Calculated properties

Formula & Space group & Functional & Remark & Net moment [μB/atom] & observed \\
\hline
Sc3SbTe3 & Pm-3m & r2SCAN+rVV10 & - & 0.0 & - \\
Mg2K2O3 & P21/c, #14 & r2SCAN & - & 0.0 & - \\
AuZr2Hf2C3 & P63/mmc, #194 & r2SCAN & - & 0.0 & - \\
Zn3Y2 & Cmcm, #63 & PBEsol & - & 0.0 & - \\
zinc blende magnesium sulphide & - & r2SCAN & - & 0.0 & - \\
MnCo3Ga4 & Cm & r2SCAN & the magnetic order is undecided & 0.9 & - \\
trirutile WV2O6 & - & r2SCAN+U & - & 0.0 & - \\
Ag3Mo3O13As & R-3m, #166 & HSE06 & - & 0.0 & - \\
Ru2ThB2 & Fddd, #70 & r2SCAN & - & 0.0 & - \\
MnFeB2 & Amm2 & r2SCAN & - & 1.1 & MnFeB2 (alloy, Pnma): saturation moment per atom 0.6816 μB (magnetometry) \\
Ag4(SO4)Te & P213 & r2SCAN+rVV10 & - & 0.0 & - \\
Ca4HfN4 & P-1 & HSE06+D3 & - & 0.0 & - \\
Ca2UO5 & P21/c & r2SCAN & - & 0.0 & - \\
KNbO2(SeO4)·H2O & P21/c, #14 & HSE06 & - & 0.0 & - \\
AlNaTe2 & I4/mcm, #140 & r2SCAN & - & 0.0 & - \\
Ac2O3 & P-3m1 & r2SCAN & - & 0.0 & - \\